DFT-HSE06 gives Sr2Si3Al5 in P-4m2 (cell parameters taken from Sr2Ga3Al5) a calculated electronic band gap of 0.00 eV.
WC gives brookite titanium dioxide in Pbca (ε_[001] = +1.6%, uniaxial) a calculated electronic band gap of 2.34 eV. When unstrained TiO2 (brookite, Pbca) is measured, the band gap is 3.0 eV.
r2SCAN+SOC gives EuTi2Ir2 in I4/mmm (cell parameters taken from CaTi2Ir2) a calculated electronic band gap of 0.00 eV.
PBEsol+D3(BJ) predicts that MgZnTe2 in P-4m2 (ε_[001] = -2.4%, uniaxial) has a calculated electronic band gap of 1.63 eV.
DFT-HSE06 predicts that Sc4P3S in Cmmm has a calculated electronic band gap of 0.00 eV.
HISS predicts that La4Cu3Ge in Pmm2 (biaxially strained by +1.6% in the (001) plane) has a calculated electronic band gap of 0.00 eV.
DFT-HSE06 predicts that GeSn2SiO8 in Cmm2 (cell parameters taken from HfSn2SiO8) has a calculated electronic band gap of 2.55 eV.
DFT-HSE06 predicts that Cd2Zn3S2Te3 in R3m (under 1.5 GPa pressure) has a calculated electronic band gap of 0.96 eV.
HISS gives FeGa2Si in P63/mmc (biaxially strained by -3.6% in the (0001) plane) a calculated electronic band gap of 0.00 eV.
GW (G₀W₀@PBEsol) predicts that barium oxide in F-43m has a calculated electronic band gap of 3.51 eV. In experiments on BaO (Fm-3m), the band gap is 3.9 eV.
PBEsol+D3(BJ) gives Cs2Sr2PAs in P4mm a calculated electronic band gap of 1.34 eV.
HISS gives MoVC in Cmmm a calculated electronic band gap of 0.00 eV. In the lab, MoVC (hexagonal) shows a band gap of 0 eV (a metal, no gap).
r2SCANh gives KAg2SbSe3S in Cm a calculated electronic band gap of 1.23 eV.
OFR2 predicts that LuPd2Si2 in I4/mmm has a calculated electronic band gap of 0.00 eV. Measurements on it find a band gap of 0 eV (a metal, no gap).
DFT-HSE06 predicts that MgV2O6 in C2/m (-2.4% uniaxial strain along [100]) (remark: doubtful: a label or description may not fit the structure that was computed) has a calculated electronic band gap of 4.22 eV.
r2SCAN+D3(BJ) predicts that NaRhF6 in R-3 (biaxially strained by -1.6% in the (0001) plane) has a calculated electronic band gap of 0.00 eV.
DFT-HSE06 predicts that Co2ZrGe2 in I4/mmm (biaxially strained by +0.8% in the (110) plane) has a calculated electronic band gap of 0.00 eV.
DSH predicts that Rb2CsKAg4S4 in C2/m has a calculated electronic band gap of 2.05 eV.
DD-RSH-CAM predicts that BaSrAsI in R3m (+0.8% biaxial strain in the (11-20) plane) has a calculated electronic band gap of 2.55 eV.
MS0 predicts that CdGa4Sb4Te in R3m (cell parameters taken from CdGa4Sb4Se) has a calculated electronic band gap of 0.24 eV. In the lab, unstrained CdGa4Sb4Te (alloy, F-43m) shows a band gap of 0.8 eV (300 K, handbook value).
DFT-HSE06 predicts that SrPt3In2 in P6/mmm (on the lattice of SrPt3Al2) has a calculated electronic band gap of 0.00 eV.
r2SCAN+SOC predicts that Hf3S3Se2Te in Cm has a calculated electronic band gap of 0.25 eV.
TM gives Al4AsS3 in I4/mmm (ε_[001] = +2.4%, uniaxial) a calculated electronic band gap of 0.00 eV.
HISS predicts that Hg4S3Te in Pmn21 has a calculated electronic band gap of 0.69 eV.
DFT-HSE06 predicts that Zr4Fe2Pd2Bi3Sb in C2 (cell parameters taken from Zr4Fe2Ni2Bi3Sb) has a calculated electronic band gap of 1.10 eV.
GLLB-SC gives HfSn2PtS8 in C2/m (+3% (100) biaxial strain, out-of-plane dimension fixed) a calculated electronic band gap of 1.51 eV.
DFT-HSE06 gives dicobalt silicide in P-62m a calculated electronic band gap of 0.00 eV. In the lab, Co2Si (Pnma) shows a band gap of 0 eV (metallic, no gap).
r2SCAN+rVV10 predicts that MgCdSi2Sb4 in I-4 has a calculated electronic band gap of 0.96 eV.
DD-RSH-CAM gives tricalcium silicate in P-43m a calculated electronic band gap of 6.72 eV.
DFT-PBEsol gives AuBiAs in P3m1 a calculated electronic band gap of 0.00 eV.
DFT-HSE06 predicts that TaNbV3 in Cm (at 3 GPa) has a calculated electronic band gap of 0.00 eV.
DFT-HSE06 predicts that DyIrSi3 in I4mm (+2% uniaxial strain along [100], other dimensions held) has a calculated electronic band gap of 0.00 eV.